| Formula | Space group | Case | Functional | Remark | Maximum zone-center phonon frequency (no LO-TO splitting) [1/cm] | experimental value |
|---|---|---|---|---|---|---|
| Hg₃As₂I₂ | No. 12 | P = 1 GPa | LDA | without LO-TO splitting | 225 | - |
| Na₂CdGeSe₄ | No. 121 | - | PBEsol | without LO-TO splitting | 272 | - |
| Au3Cu | Pm-3m | -2% biaxial strain in the (110) plane | EAM (force field) | without LO-TO splitting | 186 | - |
| MgCu2SnTe4 | I-4 | - | PBEsol | without LO-TO splitting | 254 | - |
| InGaSe₂Te | No. 8 | -2.25% biaxial (001) strain at constant perpendicular cell length | rVV10 | without LO-TO splitting | 276 | - |
| Bi₂OS₂ | No. 129 | - | r2SCAN+D3(BJ) | without LO-TO splitting | 485 | - |
| AgTi4 | I4/mmm | - | HSE06 | without LO-TO splitting | 272 | - |
| CsGeSb | No. 156 | - | r2SCAN | without LO-TO splitting | 207 | - |
| Li₄Se₃S | No. 156 | [0001], [112̄0] shear strain component = +3.6% | MACE-MPA-0 (machine-learned potential) | without LO-TO splitting | 328 | - |
| CuAuAg₄ | No. 12 | - | HISS | without LO-TO splitting | 172 | - |
| Ruddlesden-Popper strontium orthotitanate | - | [001], [110] shear strain component = +0.75% | r2SCAN | without LO-TO splitting | 563 | unstrained Sr2TiO4 (I4/mmm): highest zone-centre phonon = 578 cm⁻¹ (powder, Raman) |
| Ga₄NP₂As | No. 121 | [110], [001] shear strain component = +5.4% | PET-OMAD-S+D3(BJ) (machine-learned potential) | without LO-TO splitting | 555 | - |